CoPtCu5 (Cm, no. 8), +2% isotropic strain within the (001) plane
functional: DFT (PBEsol)
cell volume per atom: 12.1 Å^3/atom

PdSi2 (Pnnm)
functional: r2SCAN meta-GGA
cell volume per atom: 15.9 Å^3/atom

CoCu2 (P-3m1, no. 164)
functional: r2SCAN meta-GGA
cell volume per atom: 11.3 Å^3/atom

Ta2W3Mo2 (R-3m, no. 166)
functional: HSE06 hybrid DFT
cell volume per atom: 16.2 Å^3/atom

Ag2CdSnTeS2Se (Cm, no. 8), [010] axis strained uniaxially by +1.2%
functional: r2SCAN meta-GGA
cell volume per atom: 27.6 Å^3/atom

V2Si5C7 (R3m, no. 160)
functional: DFT (PBEsol)
cell volume per atom: 10.6 Å^3/atom

Hf2ReS3Se3 (Cm), +1% biaxial strain in the (001) plane
functional: HSE06+D3(BJ)
cell volume per atom: 20.7 Å^3/atom

LaCuF6 (R-3m, no. 166)
functional: DFT (PBEsol)
cell volume per atom: 11.8 Å^3/atom

C5H5BO4 (P2_1/c, no. 14), -1.2% isotropic strain within the (001) plane
functional: rVV10
cell volume per atom: 9.4 Å^3/atom
experiment: unstrained C5H5BO4 (P21/c): volume 10.04 Å³/atom (100 K, diffraction)

Sr3MgO (Pm-3m, no. 221)
functional: PET-OMat-S (machine-learned potential)
cell volume per atom: 30.2 Å^3/atom

CaNi2Sb2O4Se2 (I4/mmm, no. 139), [110] axis strained uniaxially by +2.4%
functional: r2SCAN+rVV10
cell volume per atom: 16.4 Å^3/atom

In2Ga2NAs3 (P3m1, no. 156)
functional: DFT (PBEsol)
cell volume per atom: 22.4 Å^3/atom

MnFe2Co3 (C2/m, no. 12)
functional: MEAM (force field)
cell volume per atom: 11.4 Å^3/atom

Sn5C3Si2 (Imm2, no. 44)
functional: r2SCAN meta-GGA
cell volume per atom: 20.6 Å^3/atom

Sr2Cu2Al (R-3m, no. 166)
functional: DFT (PBEsol)
cell volume per atom: 28.6 Å^3/atom

Pb6CdSe7 (I4/mmm, no. 139)
functional: r2SCAN meta-GGA
cell volume per atom: 28.7 Å^3/atom

Cs2NiTeO6 (P-3m1, no. 164)
functional: PET-OMAD-S (machine-learned potential)
cell volume per atom: 18.3 Å^3/atom

lakargiite (CaZrO3)
functional: DFT (PBEsol)
cell volume per atom: 12.7 Å^3/atom
experiment: volume 12.87 Å³/atom (diffraction)

V3FeCo4 (I4/mmm, no. 139), pressure: 5 GPa
functional: DFT (PBEsol)
cell volume per atom: 10.7 Å^3/atom

Ru7GeSi6 (P4/mmm, no. 123)
functional: MACE-MPA-0 (machine-learned potential)
cell volume per atom: 12.8 Å^3/atom

rock-salt AlSb
functional: PET-OMat-S (machine-learned potential)
cell volume per atom: 23.7 Å^3/atom
experiment: AlSb (F-43m): volume 28.86 Å³/atom (diffraction)

In3SiN (Cmcm, no. 63)
functional: MACE-MPA-0 (machine-learned potential)
cell volume per atom: 19.2 Å^3/atom

ZnRhTe (F-43m), -2.4% biaxial strain in the (110) plane
functional: DFT (PBEsol)
cell volume per atom: 18.5 Å^3/atom

LaAuSbBi (Pmm2, no. 25), [001] axis strained uniaxially by -1%
functional: PET-OMAD-S (machine-learned potential)
cell volume per atom: 26.0 Å^3/atom

Ca3Ag2In (P4/mmm)
functional: HSE06 hybrid DFT
cell volume per atom: 27.2 Å^3/atom

Ni2In (Pnma, no. 62)
functional: PET-MAD-S 1.6 (machine-learned potential)
cell volume per atom: 13.5 Å^3/atom
experiment: Ni2In (P63/mmc): volume 12.97 Å³/atom (diffraction)

NbMnGa (I4mm)
functional: r2SCAN meta-GGA
remark: doubtful: it relaxed to a cell whose proportions differ from the given one's by over 8%
cell volume per atom: 15.4 Å^3/atom

TaSe2 (P4_2/mnm, no. 136)
functional: r2SCAN meta-GGA
cell volume per atom: 23.2 Å^3/atom
experiment: TaSe2 (P63/mmc): volume 21.58 Å³/atom (diffraction)

Ag2CdZn3Ga2S8 (P1, no. 1), [010] axis strained uniaxially by +1.5%
functional: r2SCAN meta-GGA
cell volume per atom: 21.3 Å^3/atom

AgPSe (Pnma)
functional: r2SCAN meta-GGA
cell volume per atom: 22.7 Å^3/atom

C6H10O3 (P3_2, no. 145), pressure: 2 GPa
functional: HSE06+D3(BJ)
cell volume per atom: 7.6 Å^3/atom
experiment: C6H10O3 (P32) at ambient pressure: volume 8.81 Å³/atom (180 K, diffraction)

Ag2MnGeSe4 (I-42m)
functional: PET-OMat-S (machine-learned potential)
cell volume per atom: 26.1 Å^3/atom